{"compound": "MgCu2SiSSe3", "space_group": "#8", "method": "PBEsol", "calculated min. direct gap [eV]": 0.992}
{"compound": "Zr2ZnAl", "space_group": "#139", "method": "AM05", "calculated VBM–CBM gap [eV]": 0.00}
{"compound": "Sb2O3", "space_group": "#2", "method": "rVV10", "calculated min. direct gap [eV]": 3.071, "experiment": "Sb2O3 (orthorhombic, Pccn): optical gap 3.3 eV"}
{"compound": "rhombohedral La2MnNiO6", "space_group": "#148", "method": "PBEsol", "magnetic moment per atom [μB per atom]": 0.50, "experiment": "La2MnNiO6 (cation-ordered double perovskite, P21/c): saturation moment per atom 0.45 μB (powder, 5 K, magnetometry)"}
{"compound": "TiVO4", "space_group": "Pnc2", "method": "HSE06", "remark": "doubtful", "calculated VBM–CBM gap [eV]": 1.75}
{"compound": "MgZnPb2Br8", "space_group": "C2/m", "system": "-3% uniaxial strain along [010]", "method": "HSE06+D3(BJ)", "cell volume per atom [Å³/atom]": 28.9}
{"compound": "Na2CuAs", "space_group": "#63", "system": "-2% [001] uniaxial strain", "method": "HSE06", "calculated VBM–CBM gap [eV]": 1.29}
{"compound": "ScVO4", "space_group": "#12", "method": "PET-MAD-S 1.6 (machine-learned potential)", "remark": "without LO-TO splitting", "highest optical phonon frequency at Γ [cm-1]": 915, "experiment": "ScVO4 (I41/a): highest zone-centre phonon 826.1 cm⁻¹ (powder, Raman)"}
{"compound": "ordered Ni4Sn0.5Ge0.5", "space_group": "#12", "method": "BEEF-vdW", "ΔHf [eV per atom]": 0.02}
{"compound": "CdSc2S4", "space_group": "#111", "method": "PBEsol", "ΔHf [eV per atom]": -1.33}
{"compound": "Co3Pt", "space_group": "#221", "method": "MACE-MPA-0 (machine-learned potential)", "B0 [GPa]": 216}
{"compound": "La3Au2Zn", "space_group": "#123", "method": "MACE-MPA-0 (machine-learned potential)", "cell volume per atom [Å³/atom]": 26.9}
{"compound": "ZrTi2N3", "space_group": "#155", "method": "PBEsol", "lowest optical phonon frequency at Γ (imaginary shown as negative) [cm-1]": 173.9, "ρph(300 K) in the ab plane [μΩ-cm]": 28.75, "phonon contribution to the c-axis resistivity at room temperature [μΩ-cm]": 11.04, "electron-phonon coupling constant λ": 0.363, "electronic mean free path at room temperature [nm]": 7.688}
{"compound": "Cs3SbTe3", "space_group": "R3m", "method": "evGW0@PBEsol", "calculated min. direct gap [eV]": 2.431}
{"compound": "Nb5Pd", "space_group": "#65", "system": "(010) biaxial strain, ε = -1%", "method": "PBEsol", "cell volume per atom [Å³/atom]": 16.8}
{"compound": "ZnSc2HfO6", "space_group": "#148", "method": "G0W0+BSE", "binding energy of the lowest Q = 0 exciton [eV]": 0.703, "first bright exciton energy EX [eV]": 5.761, "n(589 nm) with excitonic effects": 2.103}
{"compound": "KLiS", "space_group": "#194", "method": "LDA", "cell volume per atom [Å³/atom]": 21.0}
{"compound": "SrZn5", "space_group": "#191", "method": "optB88-vdW", "ΔHf [eV per atom]": -0.24}
{"compound": "gamma-FeSi2", "system": "(111) biaxial strain, ε = -0.5%", "method": "r2SCAN-L", "cell volume per atom [Å³/atom]": 12.8, "experiment": "unstrained FeSi2 (P4/mmm): volume 12.47 Å³/atom (diffraction)"}
{"compound": "AlP", "space_group": "#136", "system": "(100) in-plane biaxial strain of +1.5%, no out-of-plane cell relaxation", "method": "r²SCAN", "energy relative to the unstrained structure [meV per atom]": 5.898, "direction-averaged in-plane stress σip (positive for tension) [GPa]": 2.878}
{"compound": "FePdCu2", "space_group": "#99", "system": "+2% uniaxial deformation along [100], cell otherwise fixed", "method": "r²SCAN", "magnetic moment per atom [μB per atom]": 0.84}
{"compound": "LuScN2", "space_group": "#160", "method": "HSE06", "calculated VBM–CBM gap [eV]": 0.82}
{"compound": "Ti2IrAl5", "space_group": "#21", "method": "PET-OMat-S (machine-learned potential)", "G_VRH [GPa]": 58.33, "polycrystalline Young's modulus (Hill) [GPa]": 151.3, "ν (Hill average)": 0.297, "longitudinal acoustic velocity (polycrystalline average) [km/s]": 5.958, "transverse wave speed cT in a polycrystalline solid [km/s]": 3.204, "Debye characteristic temperature from elastic data [K]": 427.6}
{"compound": "Mg5Co", "space_group": "#123", "method": "LDA", "remark": "without LO-TO splitting", "highest optical phonon frequency at Γ [cm-1]": 328}